With PBE0, we obtain for U3Si in I4/mcm a lattice constant a of 5.892 Å and a lattice constant c of 8.592 Å. When it is measured, a = 6.029, c = 8.697 Å (U3Si type, body-centered tetragonal). With revPBE, we obtain for o-terbium manganite (remark: without LO-TO splitting) a highest zone-center phonon frequency of 607 cm⁻¹. In the lab, it shows a highest zone-centre phonon of 612.2 cm⁻¹ (powder, polarized micro-Raman at room temperature). Calculations on phenacite-type zinc germanate with BEEF-vdW yield a formation energy of -1.6 eV per atom. With r2SCAN, we obtain for wurtzite gallium(III) nitride a static dielectric constant of 10. Experiment gives it a static permittivity of 9 (hexagonal, 298 K).